DFT results

Sr5V6O18 [Cmmm, no. 65], double counting: following, bands: r2scan, kelvin: 600
functional: r2SCAN+DMFT at 600 K, paramagnetic
gap in the paramagnetic DMFT spectral function: 0.0 eV
m*/m_DFT from DMFT: 1.42
largest DMFT instantaneous on-site magnetic moment (z component): 1.51 μ_B

ScIrTe [F-43m, no. 216], (100) facet
functional: r²SCAN
specific surface energy: 1.30 J m-2

CoGe7 [P-1, no. 2]
functional: r²SCAN
mass density: 5.78 g/cm3
E_compound − E_competing phases: 83 meV/atom
atomization energy per atom: 3.93 eV per atom
N(EF): 0.14 per eV per atom

YZn4Ge2 [Cmc21, no. 36]
functional: r²SCAN
net spin moment: 0.00 Bohr magnetons per atom

B2 BaSe, compare: structure
functional: RPBE
volume V from the Hammer–Hansen–Nørskov functional (RPBE): 33.18 Å³ per atom
E_form (GGA-RPBE): -1.801 eV per atom
experimental value: BaSe (Fm-3m): volume = 35.94 Å³/atom (diffraction), formation enthalpy = -89 kcal/mol (298.15 K)

WFe3P2 [P21/m]
functional: r²SCAN
largest atom-resolved magnetic moment: 2.79 μ_B
μ_0M_s: 0.00 T
magnitude of the spin polarization at the Fermi level: 0.00 %
magnetic energy difference ΔE = E_other − EFM (lowest-energy other order): -14.3 meV per magnetic atom

Bi2SiTe5 [P-1, no. 2]
functional: r2SCAN+rVV10
cell volume per atom: 34.9 Å³ per atom

VS [P63/mmc, no. 194]
functional: r²SCAN
mass density: 4.39 g/cm3
E_compound − E_competing phases: -103 meV/atom
atomization energy per atom: 5.12 eV per atom
experimental value: density = 4.89 g/cm³ (hexagonal, theoretical density)